DFT results

Q: What does DFT (PBE) give for CuPt-ordered GaAlAs2 [R3m] (at 0.5 GPa) (remark: doubtful)?
A: The average ε∞ is 12.14.

Q: What does DFT (PBE) give for AlBaHSi [P3m1] (remark: doubtful)?
A: The average ε∞ is 14.19 and the directionally averaged long-wavelength refractive index is 3.766.

Q: What does DFT (PBEsol) give for SnGe2Si3N8 [C2/m] (+3.6% uniaxial strain along [100]) (remark: doubtful)?
A: The average ε∞ is 6.447.

When MgO (rocksalt, Fm-3m) is measured, the electronic permittivity is 2.95 (single crystal, 295 K, infrared reflectance).
Task: estimate the DFT (PBE) result for MgO [P42/mnm].
Answer: average ε∞ 2.939

In the lab, ZnTe (zincblende, F-43m) shows an electronic permittivity of 7.3.
Q: What does DFT (PBE) give for wurtzite ZnTe [P63mc] (remark: doubtful)?
A: The average ε∞ is 8.761.

In the lab, N4Si3 (P63/m) shows an electronic permittivity of 4.
Task: estimate the DFT (r2SCAN) result for α-N4Si3 [P31c].
Answer: average ε∞ 4.049

Q: What does DFT (LDA) give for Li3OCl [Pm-3m] (+1.5% biaxial strain in the (111) plane)?
A: The average ε∞ is 3.235.

Q: What does DFT (PBEsol) give for Se2Sr [I4/mcm] (using the SrS2 cell parameters) (remark: doubtful)?
A: The average ε∞ is 8.990 and the directionally averaged long-wavelength refractive index is 2.998.

Q: What does DFT (PBEsol) give for Al4GaSb5 [Imm2] (+1.5% (100) biaxial strain, out-of-plane dimension fixed) (remark: doubtful)?
A: The average ε∞ is 13.66 and the directionally averaged long-wavelength refractive index is 3.697.

Task: estimate the DFT (PBEsol) result for Al2AsGaSb2 [Cm] (remark: doubtful).
Answer: average ε∞ 12.87 and directionally averaged long-wavelength refractive index 3.588

Task: estimate the DFT (PBE) result for 2H-AgAlO2.
Answer: average ε∞ 5.832, directionally averaged long-wavelength refractive index 2.415 and birefringence Δn (ne − no) -0.155

Q: What does DFT (PBEsol) give for CdClHO [P63mc]?
A: The average ε∞ is 3.584, the directionally averaged long-wavelength refractive index is 1.893 and the birefringence Δn (ne − no) is -0.129.

When AlP (F-43m) is measured, the electronic permittivity is 7.5 (300 K) and the refractive index is 3.1 (sphalerite, 298 K, far infrared, below TO phonon (static)).
Q: What does r2SCAN+D3(BJ) give for cubic AlP?
A: The average ε∞ is 7.344, the directionally averaged long-wavelength refractive index is 2.710 and the birefringence Δn (ne − no) is 0.000.

Q: What does DFT (PBEsol) give for I2Li4PbSe2 [P4/mmm] (remark: doubtful)?
A: The average ε∞ is 6.139 and the directionally averaged long-wavelength refractive index is 2.478.

Task: estimate the DFT (PBEsol) result for AlGaP2 [P-4m2].
Answer: average ε∞ 9.628

Q: What does DFT (r2SCAN) give for Mg2CdZnO4 [P3m1] (at 1.5 GPa)?
A: The average ε∞ is 3.688.

Measurements on unstrained C (4-coordinated C) find a refractive index of 2.42 (at 589 nm). Measurements on unstrained C (graphite, P63/mmc) find a size of the birefringence of 0.5 (single crystal). Measurements on unstrained C (phase not stated) find an electronic permittivity of 5.7 (optical dielectric constant).
Task: estimate the DFT (LDA) result for 4H diamond (C) [P63/mmc] (+1.6% uniaxial strain along [0001]).
Answer: average ε∞ 5.818, directionally averaged long-wavelength refractive index 2.412 and birefringence Δn (ne − no) 0.086

Q: What does DFT (PBEsol) give for Li2CdZnP2 [R3m] (+2% biaxial strain in the (0001) plane, other dimensions held) (remark: doubtful)?
A: The average ε∞ is 11.00 and the directionally averaged long-wavelength refractive index is 3.316.

In experiments on unstrained ZnO (wurtzite, P63mc), the electronic permittivity is 3.7 (298 K). In experiments on unstrained ZnO (zincite, P63mc), the refractive index is 2.
Q: What does DFT (PBE) give for ZnO [P42/mnm] (+2% uniaxial strain along [001], other dimensions held) (remark: doubtful)?
A: The average ε∞ is 5.328 and the directionally averaged long-wavelength refractive index is 2.308.

Task: estimate the PBEsol+D3(BJ) result for BC2N [P2221] (at a pressure of 6 GPa).
Answer: average ε∞ 5.655

Task: estimate the DFT (PBE) result for Pb2STe2Zn [P3m1] (remark: doubtful).
Answer: average ε∞ 8.849 and directionally averaged long-wavelength refractive index 2.975

Q: What does DFT (PBEsol) give for 3R-CuO2Rh (under biaxial strain of +3% in the (0001) plane) (remark: doubtful)?
A: The average ε∞ is 11.89 and the directionally averaged long-wavelength refractive index is 3.448.

In experiments on SeZn (phase not stated), the electronic permittivity is 5.9 (optical dielectric constant).
Q: What does DFT (PBEsol) give for hexagonal SeZn (remark: doubtful)?
A: The average ε∞ is 7.263.

Q: What does DFT (PBE) give for I2NaTl [P4/mmm]?
A: The average ε∞ is 5.067 and the directionally averaged long-wavelength refractive index is 2.251.

Measurements on SiC (P63mc) find an electronic permittivity of 6.52 (6H), a refractive index of 2.6 (6H, visible range) and a size of the birefringence of 0.043 (6-layer polytype, at 589 nm, Thibault's sodium-light value).
Q: What does PBE+D3(BJ) give for 6H-SiC [P63mc] (started as P63mc)?
A: The average ε∞ is 7.091, the directionally averaged long-wavelength refractive index is 2.663 and the birefringence Δn (ne − no) is 0.045.

In experiments on INa (Fm-3m), the electronic permittivity is 3.01 (290 K) and the refractive index is 1.77 (single crystal, at 589.3 nm).
Task: estimate the PBE+D3(BJ) result for INa [P63/mmc].
Answer: average ε∞ 2.858, directionally averaged long-wavelength refractive index 1.691 and birefringence Δn (ne − no) 0.073

Task: estimate the DFT (PBE) result for GeHf2O6 [C222] (+1.5% biaxial strain in the (100) plane).
Answer: average ε∞ 2.633 and directionally averaged long-wavelength refractive index 1.623

As measured, unstrained O5Ta2 (phase not stated) has an electronic permittivity of 4.84 (refractive index squared) and a refractive index of 2.28 (at 400 nm).
Q: What does DFT (r2SCAN) give for O5Ta2 [Cmmm] (under biaxial strain of +0.75% in the (001) plane)?
A: The average ε∞ is 4.892 and the directionally averaged long-wavelength refractive index is 2.212.

Q: What does DFT (PBEsol) give for MgSnPbBr6 [P312] (at 4 GPa)?
A: The average ε∞ is 5.722 and the directionally averaged long-wavelength refractive index is 2.392.

Task: estimate the DFT (PBEsol) result for PbAl2Te4 [I422] (remark: doubtful).
Answer: average ε∞ 14.12 and directionally averaged long-wavelength refractive index 3.757

Task: estimate the DFT (PBE) result for SSe2Y2 [P-6m2].
Answer: average ε∞ 6.290

As measured, AlN (F-43m) has an electronic permittivity of 4.2 (zinc blende). As measured, AlN (wurtzite, P63mc) has a refractive index of 2.25 (at 400 nm).
Task: estimate the DFT (LDA) result for zinc-blende AlN.
Answer: average ε∞ 4.487, directionally averaged long-wavelength refractive index 2.118 and birefringence Δn (ne − no) 0.000